compound; symmetry; system; functional; mean atomic volume [Å^3/atom]; experiment
TiO₂-B; -; -1.5% biaxial strain in the (001) plane; DFT (LDA); 11; unstrained TiO2 (P42/mnm): volume = 10.38 Å³/atom (diffraction)
orthorhombic BC₂As; Pmm2; -1% biaxial strain in the (100) plane; PET-MAD-S 1.6 (machine-learned potential); 9; -
rhombohedral Zr₃Ti₄N₇; R3m; +3% uniaxial strain along [0001]; DFT (PBE); 11; -
monoclinic HfGe₃O₈; P2/m; -; DFT (PBE); 10; -
orthorhombic In₄GaP₅; Imm2; -2.4% uniaxial strain along [001]; DFT (r2SCAN); 24; -
monoclinic AgIn₄AuSn₄; C2; +1.6% biaxial strain in the (010) plane; PET-OMat-S (machine-learned potential); 26; -
tetragonal B₄Sb₂AsP; P-42m; -; DFT (PBE); 15; -
β-Ge₃N₄; P6₃/m; -1.5% biaxial strain in the (0001) plane; DFT (PBE); 13; -
tetragonal Hf₃SnO₈; P-4m2; -; DFT (PBEsol); 11; -
rhombohedral ScInAlGaO₆; R3; -; PET-OMat-S+D3(BJ) (machine-learned potential); 11; -
cubic CsPbBr3; Pm-3m; -; DFT (PBE); 43; volume = 40.45 Å³/atom (diffraction)
monoclinic TaNbSe₃; P2₁/m; +1.5% uniaxial strain along [010]; PET-OMAD-S (machine-learned potential); 20; -